Simulation summary

Compound, Symmetry, Case, Functional, Remark, Result, experiment
anatase TiO2 with 1 Ti replaced by Zr in a supercell of 8 formula units, -, "(101) film at -2% biaxial strain, space group Cm, the ideal anatase cell's axes", GGA-PBEsol, not checked against measurements, unit cell parameter a 3.838 Å; b lattice parameter 3.720 Å; c 9.656 Å; unit-cell volume per formula unit (V/Z) 34.43 Å3; largest absolute difference between a cell angle and 90° 2.6 deg, -
"(In, Lu)-codoped w-AlN with In on 4.17% and Lu on 4.17% of cation sites", -, "zero pressure, one Al44In2Lu2N48 SQS", r²SCAN, not checked against measurements, a lattice parameter 3.151 Å; lattice parameter c 5.031 Å, -
orthorhombic Nb1 Rh1, Pmma, a > c > b, r²SCAN, -, unit-cell parameter a 13.683 Å; b-axis lattice constant 2.844 Å; c 4.826 Å, -
"(Ca, Hf)-codoped w-GaN with Ca on 16.7% and Hf on 16.7% of cation sites", -, "(0001) epitaxial film, 0% biaxial strain, alloy modeled by one Ga32Ca8Hf8N48 SQS", r2SCAN+rVV10, not checked against measurements, a lattice parameter 3.348 Å; lattice parameter c 5.286 Å, -
"hexagonal wurtzite AlN containing yttrium on 16.7% of cation sites, arranged as whole columns along [0001]", -, "supercell of Al40Y8N48, σij = 0 for all components", r²SCAN, not checked against measurements, a lattice parameter 3.229 Å; lattice parameter c 5.069 Å, -
HfO2 in the polar orthorhombic Pca2_1 phase, -, "(001) film, εxx = εyy = -1%", DFT-LDA, not checked against measurements, a lattice parameter 5.131 Å; unit-cell parameter b 4.928 Å; lattice parameter c 5.032 Å, -
AuCu3-type ScIn3, Pm-3m, -, r²SCAN, -, unit-cell parameter a 4.492 Å, a = 4.477 Å (Cu3Au type)
ZB AlN containing hafnium dopants on 18.8% of cation sites and compensating cation vacancies at a site fraction of 6.25%, -, "zero pressure, one Al36Hf9N48 SQS", r2SCAN+rVV10, not checked against measurements, a lattice parameter 4.456 Å, -
periodic anatase TiO2/ZrO2 (100) heterostructure, -, "2 and 1 cation planes in turn, stress-free, space group C2/m, the ideal anatase cell's axes", DFT-LDA, not checked against measurements, unit cell parameter a 3.820 Å; b lattice parameter 3.811 Å; c 9.879 Å; unit-cell volume per formula unit (V/Z) 35.95 Å3; largest absolute difference between a cell angle and 90° 0.9 deg, -
a random fcc Ag0.75Mg0.25 alloy, -, -, r²SCAN, -, a0 4.130 Å; mean nearest-neighbour Ag-Ag distance 2.926 Å; average silver-magnesium bond length 2.894 Å; mean nearest-neighbour Mg-Mg distance 3.056 Å, -
"(Mg, Zr)-codoped w-AlN with Mg on 8.33% and Zr on 8.33% of cation sites", -, "zero pressure, one Al40Mg4Zr4N48 SQS", HSE, not checked against measurements, a lattice parameter 3.176 Å; lattice parameter c 4.997 Å, -
rhombohedral Ag2 Sr3, R-3, -, r²SCAN, -, hexagonal lattice constant a 9.992 Å; lattice parameter c (hexagonal setting) 18.612 Å, -
bulk AlB2-type ZrB2, -, at zero stress, r2SCAN+rVV10, not checked against measurements, lattice constant a 3.165 Å; lattice constant c 3.546 Å, -
rock salt GaN with Si on 18.8% of the cation sites and compensating vacancies on 6.25% of the cation sites, -, "stress-free, one quasi-random Ga36Si9N48 cell", r2SCAN+rVV10, not checked against measurements, a lattice parameter 4.161 Å, -
"(Mg, Ta)-codoped w-GaN with Mg on 25% and Ta on 12.5% of cation sites", -, "zero pressure, one Ga30Mg12Ta6N48 SQS", HSE, not checked against measurements, a lattice parameter 3.267 Å; lattice parameter c 5.225 Å, -
wurtzite AlN with 25% Lu on the cation sublattice, -, "zero pressure, one Al36Lu12N48 SQS", HSE, not checked against measurements, a lattice parameter 3.266 Å; lattice parameter c 5.080 Å, -
"w-AlN:(Mg,O) with Mg substituting 2.08% of cations and O substituting 2.08% of anions", -, "zero pressure, one Al47MgN47O SQS", r²SCAN, not checked against measurements, a lattice parameter 3.111 Å; lattice parameter c 4.981 Å, -
Ruddlesden-Popper-type Sr2TiO4, -, "(001) film clamped to the lattice of LaNiO3, space group I4/mmm, the ideal Ruddlesden-Popper cell's axes a ≤ b", r2SCAN+rVV10, not checked against measurements, unit cell parameter a 3.806 Å; b lattice parameter 3.806 Å; c 12.710 Å; unit-cell volume per formula unit (V/Z) 92.04 Å3; average cation–anion–cation bond angle between linked octahedra 180.0 deg, -
perovskite phase of CaTiO3, -, "(111) film at 0% biaxial strain, space group Pmn21, pseudocubic axes a ≤ b ≤ c", GGA-PBEsol, not checked against measurements, unit cell parameter a 3.788 Å; b lattice parameter 3.820 Å; c 3.820 Å; unit-cell volume per formula unit (V/Z) 55.28 Å3; average cation–anion–cation bond angle between linked octahedra 153.9 deg; largest absolute difference between a cell angle and 90° 0.5 deg, -
polar orthorhombic ZrO2 (space group 29) with a cation-site Si fraction of 3.12%, -, "zero pressure, one Zr31SiO64 SQS", r²SCAN, not checked against measurements, a lattice parameter 5.303 Å; unit-cell parameter b 5.061 Å; lattice parameter c 5.084 Å, -
Zn/Nb co-doped rocksalt GaN with 33.3% Zn and 16.7% Nb on the cation sites, -, "zero pressure, one Ga24Zn16Nb8N48 SQS", DFT-LDA, not checked against measurements, a lattice parameter 4.265 Å, -
polar orthorhombic (Pca21) Hf0.5Zr0.5O2, -, "(011) film at +3% biaxial strain, one quasi-random Hf16Zr16O64 cell", r2SCAN+rVV10, not checked against measurements, a lattice parameter 5.408 Å; unit-cell parameter b 5.053 Å; lattice parameter c 5.096 Å, -
wurtzite ZnO with 41.7% Be on the cation sublattice, -, "zero pressure, one Zn28Be20O48 SQS", r2SCAN+rVV10, not checked against measurements, a lattice parameter 2.998 Å; lattice parameter c 4.858 Å, -
Ni2VAl, Fm-3m, -, RPBE, the lattice has imaginary phonons at 295 K in one or more functionals, unit-cell parameter a 5.8477 Å, a = 5.8 Å